Calculated properties

Formula; Symmetry; System; Method; Remark; Result; lab value
Fe7Co2; P-3m1; -; r2SCAN+rVV10; 38% if the elements aren't told apart; proportion of the equilibrium particle surface occupied by the dominant facet type 20 %; -
OsGe32Si31; P-43m; -; r²SCAN; -; bulk modulus B_0 85 GPa; -
RhSn11O24; Pmmm; -; HSE06; -; calculated band gap 1.98 eV; -
Nd2NiRu; P21/m; (20-1) surface, no spin; r²SCAN; -; surface energy 0.97 J/m2; -
Al2Si2O7; C2/c; -; r²SCAN; -; "self-trapped hole level depth 2.47 eV; self-trapped hole (STH) binding energy 0.95 eV"; -
Ti5SiSb2; I4/mcm; -; r²SCAN; -; net magnetization 0.00 Bohr magnetons per atom; -
ZrMn6Ge6; P6/mmm; -; r²SCAN; -; minimum anti-site pair energy 2.47 eV; -
Rb3Bi2I6Br3; P21/c; (310) facet; r2SCAN+rVV10; -; surface energy 0.20 J/m2; -
AgIn3Sb2Te2; P-4m2; Va_Ag^× center; r2SCAN+rVV10; -; net moment change per monovacancy (ΔM_vac) 0.00 Bohr magnetons; -
ordered ScTe0.8Se0.2; C2/m; -; r²SCAN; -; formation energy per atom -1.39 eV per atom; -
TaPd5; C2/m; -; r²SCAN; -; net magnetization 0.00 Bohr magnetons per atom; -
lacunar spinel GaMo4S8; F-43m; -; r²SCAN; -; "volumetric mass density 5.03 g/cm3; energy above the lowest-energy combination of other phases -10 meV atom⁻¹; cohesion energy 4.69 eV per atom"; -
Ca4N2HI; R-3m; -; r2SCAN+rVV10; -; formation energy per atom -1.19 eV per atom; -
Mg3Si4O10(O2); Cc; -; DD-RSH-CAM; -; calculated band gap 9.23 eV; -
Hf12Sn3TaO32; P1; -; r2SCAN0; -; mean atomic volume 12.0 Å³ per atom; -
ε-Ti2N; P42/mnm; -; PBEsol; -; formation energy per atom -1.46 eV per atom; formation enthalpy -397.4 kJ/mol (handbook value quoted as experimental)
Ag8Mg3Ga4IrF28; Pm; -; r²SCAN; -; "volumetric mass density 5.61 g/cm3; energy above the lowest-energy combination of other phases 53 meV atom⁻¹; cohesion energy 3.96 eV per atom; DOS at E_F 0.10 per eV per atom"; -
CdAu2GeTeSe3; Cm; (111) facet; r2SCAN+rVV10; -; surface energy 0.30 J/m2; -
CdGa2O4 spinel; -; Va_Ga^× center; r²SCAN; -; net moment change per monovacancy (ΔM_vac) 1 Bohr magnetons; -
Hf3Co8Ga; R-3m; (01-15) surface; r²SCAN; -; surface energy 2.28 J/m2; -
perovskite TbScO3; -; -; r²SCAN; 4f moments left out; net magnetization 0.00 Bohr magnetons per atom; -
BaTiO3; Amm2; -; evGW0 from r2SCAN; -; evGW0 direct band gap 4.87 eV; BaTiO3 (tetragonal, P4mm): smallest direct gap 3.05 eV (single crystal, 298 K, from k^2 extrapolation, optical absorption edge)
HfTeS; P-3m1; -; rev-vdW-DF2; -; mean atomic volume 26.1 Å³ per atom; -
6H-BaRuO3; P63/mmc; (0001) surface; r²SCAN; -; WF 4.02 eV; -